Computed values

* Al1 Ga1 Te2 (P6̄m2), holes: HSE06 with spin–orbit coupling Seebeck coefficient at 300 K (doping 1e+18 per cm³) 378 μV/K, Seebeck coefficient at 300 K (doping 1e+19 per cm³) 192 μV/K, Seebeck coefficient at 300 K (doping 1e+20 per cm³) 62 μV/K
* Na2Ca2(CO3)3 (Amm2): DFT (r2SCAN) (remark: without LO-TO splitting) top optical phonon 1529 cm-1; vs measured: highest zone-centre phonon 1513 cm⁻¹ (295 K, Raman spectroscopy)